At the PET-OMat-S (machine-learned potential) level, CoRh in P-6m2, #187 (+2% biaxial strain in the (0001) plane) shows an average volume per atom of 13 Å^3/atom.
According to SCAN, CsCl-type PdAl has an average volume per atom of 14 Å^3/atom.
At the Vashishta (force field) level, 51R-carborundum in R3m, #160 shows an average volume per atom of 10 Å^3/atom. In the lab, it shows a volume of 10.34 Å³/atom (51-layer polytype, diffraction).
At the PBEsol level, GaInSb2 in P3m1, #156 (+1% uniaxial strain along [11-20]) shows an average volume per atom of 32 Å^3/atom.
According to PET-OMAD-S (machine-learned potential), InGa3N3As in P3m1 (+1.2% uniaxial strain along [0001]) has an average volume per atom of 15 Å^3/atom.
At the r2SCAN level, GaInB2As4 in P4/mmm shows an average volume per atom of 17 Å^3/atom.
At the LDA level, defect chalcopyrite CdGa2Se4 in I-4 shows an average volume per atom of 25 Å^3/atom. As measured, it has a volume of 25.28 Å³/atom (diffraction).
At the PBE level, VTaO5 in Pmn21, #31 shows an average volume per atom of 13 Å^3/atom. Experimentally, VTaO5 (Pnma) has a volume of 16.19 Å³/atom (diffraction).